First-principles data

| formula | symmetry | case | method | remark | result | experiment |
|---|---|---|---|---|---|---|
| Ti$_{8}$Al$_{2}$C$_{3}$N$_{3}$ | P3m1 | - | DFT-LDA | doubtful: it includes the strain energy of another functional's geometry | E$_{form}$ -1.31 eV per atom | - |
| Zn5Se4Te | I-4m2 | +2% biaxial strain in the (100) plane, other dimensions held | GGA-PBE | - | calculated energy band gap 0.68 eV | - |
| cubic disilver oxide | Pn$\bar{3}$m | +1.6% isotropic strain within the (001) plane | DFT-LDA | - | atomic volume 17.0 Å³ per atom | unstrained Ag2O (Pn-3m): volume = 17.98 Å³/atom (diffraction) |
| HfTaNbC$_{3}$ | P3m1 | ε_[0001] = -2%, uniaxial | rev-vdW-DF2 | - | DOS within ~0.2 eV of E$_{F}$ 0.257 states/eV per atom; E$_{strained}$ − E$_{unstrained}$ 6.798 meV atom⁻¹; σ (uniaxial, tension positive) -9.523 GPa | - |
| Sn$_{3}$PtSe$_{8}$ | P$\bar{3}$m1 | -1.6% isotropic strain within the (0001) plane | rev-vdW-DF2 | - | atomic volume 24.4 Å³ per atom | - |
| NbMn | Cmmm | - | rSCAN | - | DOS(E$_{F}$) 1.045 states/eV per atom; mean magnitude of the group velocity on the Fermi surface 4.525 10⁵ m/s; spin polarisation near the Fermi level -9.77 %; largest local magnetic moment (spin contribution) 2.854 Bohr magnetons | - |
| YSc$_{2}$Al$_{3}$N$_{6}$ | C2 | - | PET-OMat-S (machine-learned potential) | - | atomic volume 10.7 Å³ per atom | - |
| Ga$_{4}$NPAs$_{2}$ | R3m | lattice fixed to that of Al$_{4}$NPAs$_{2}$ | DFT-LDA | - | DOS within ~0.2 eV of E$_{F}$ 0.070 states/eV per atom | - |
| body-centered cubic titanium | - | - | AM05 | - | atomic volume 16.8 Å³ per atom | volume = 17.68 Å³/atom (298 K, diffraction) |
| rock-salt strontium monosulfide | Fm$\bar{3}$m | - | GGA-PBEsol | - | calculated minimum direct band gap 2.878 eV | smallest direct gap = 4.83 eV (NaCl structure, 2 K, at X) |
| ZnPb$_{2}$ | I4/mcm | lattice fixed to that of ZnIn$_{2}$ | GGA-PBE | - | DOS within ~0.2 eV of E$_{F}$ 0.406 states/eV per atom | - |
| Ge$_{3}$Si | P6$_{3}$mc | -1.6% isotropic strain within the (0001) plane | GGA-PBEsol | - | unit-cell edge length a 3.903 Å; c 13.07 Å; mass density 4.736 g/cc; avg. NN distance r$_{NN}$ 2.399 Å; shortest bond length from Si to its first coordination sphere 2.393 Å; longest Si–neighbour distance in the first coordination sphere 2.395 Å | - |
| TaNiGa$_{2}$ | I4/mmm | - | r²SCAN | - | DOS within ~0.2 eV of E$_{F}$ 1.077 states/eV per atom; mean magnitude of the group velocity on the Fermi surface 2.363 10⁵ m/s | - |
| Sc$_{2}$Pd$_{3}$Al$_{3}$ | P$\bar{4}$m2 | +1.5% isotropic strain within the (001) plane | DFT-LDA | - | DOS within ~0.2 eV of E$_{F}$ 0.776 states/eV per atom | - |
| PbCuPF | P4/mmm | - | r²SCAN | - | calculated energy band gap 0.00 eV | - |
| W3Mo2 | C2/m | +0.8% biaxial strain in the (001) plane | EAM (force field) | - | E$_{strained}$ − E$_{unstrained}$ 3.269 meV atom⁻¹; average in-plane stress (σ$_{xx}$ + σ$_{yy}$)/2 (tensile > 0) 4.081 GPa | - |
| InGa$_{4}$As$_{5}$ | R3m | - | MACE-MPA-0 (machine-learned potential) | - | B$_{0}$ 58 GPa | - |
| PbSrGe2O6 | P4/mmm | - | PBE+D3(BJ) | doubtful | DOS within ~0.2 eV of E$_{F}$ 0.039 states/eV per atom | - |
| α-lithium aluminium oxide | - | - | vdW-DF-C09 | - | lowest Γ-point phonon frequency excluding acoustic modes (imaginary reported as negative) 279.9 cm⁻¹ | - |
| tungsten sulfide selenide | Cm | - | HSE06@PBE | - | calculated minimum direct band gap 1.754 eV | WSeS (alloy, P63/mmc): optical gap = 1.77 eV (1 layer, micro-photoluminescence peak) |
| diantimony trisulfide | - | 2D form, under an in-plane biaxial strain of +1.5% | HSE06@PBE | - | valence band maximum below the vacuum level 5.74 eV | - |
| cubic PbMoO$_{3}$ | - | at a pressure of 4 GPa | GGA-PBEsol | - | unit-cell edge length a 3.950 Å; mass density 9.459 g/cc; avg. NN distance r$_{NN}$ 2.139 Å; shortest bond length from O to its first coordination sphere 1.975 Å; longest O–neighbour distance in the first coordination sphere 1.975 Å; volume strain ε$_{V}$ -1.831 % | PbMoO3 (Pm-3m) at ambient pressure: a = 3.999 Å (neutron powder diffraction at room temperature) |
| AgCu$_{3}$In$_{2}$ | Amm2 | +2.4% (001) biaxial strain, out-of-plane dimension fixed | MACE-MPA-0 (machine-learned potential) | - | E$_{strained}$ − E$_{unstrained}$ 9.603 meV atom⁻¹; average in-plane stress (σ$_{xx}$ + σ$_{yy}$)/2 (tensile > 0) 3.626 GPa | - |
| Mg3Hg5S7Se | P3m1 | - | GGA-PBEsol | doubtful: the gap is so narrow that the bands may be crossed or inverted | calculated minimum direct band gap 0.082 eV | - |
| InGa$_{2}$AlO$_{6}$ | R3 | +2.4% (0001) biaxial strain, out-of-plane dimension fixed | GGA-PBEsol | - | effective mass of electrons 0.22 m0 | - |
| Al3P2As | P3m1 | +1% uniaxial strain along [0001], other dimensions held | GFN1-xTB (tight binding) | - | E$_{strained}$ − E$_{unstrained}$ 0.868 meV atom⁻¹; σ (uniaxial, tension positive) 1.274 GPa | - |
| BaSrRu$_{2}$O$_{6}$ | P4/mmm | ε_[110] = +2%, uniaxial | optB86b-vdW | - | DOS within ~0.2 eV of E$_{F}$ 0.540 states/eV per atom; spin polarisation near the Fermi level 2.66 %; largest local magnetic moment (spin contribution) 1.220 Bohr magnetons | - |
| TmAu2In | Fm-3m | keeping the TmCu2In lattice | GGA-PBEsol | - | total magnetic moment per atom 0.35 μB/atom | - |
| MnBi$_{2}$O$_{6}$ | P4$_{2}$/mnm | - | PBE+U | - | largest local magnetic moment (spin contribution) 3.330 Bohr magnetons | - |
| Ti$_{3}$W$_{3}$SiGe$_{2}$ | P$\bar{6}$2m | - | PET-OMat-S (machine-learned potential) | - | lowest Γ-point phonon frequency excluding acoustic modes (imaginary reported as negative) 119.0 cm⁻¹ | - |
| WMoTe$_{4}$ | P$\bar{6}$m2 | - | optB88-vdW | without LO-TO splitting | top zone-centre optical mode 271 cm⁻¹ | - |
| Li$_{3}$Al$_{2}$Bi$_{2}$ | C2/m | -1.6% isotropic strain within the (100) plane | PET-OMAD-S (machine-learned potential) | - | atomic volume 22.4 Å³ per atom | - |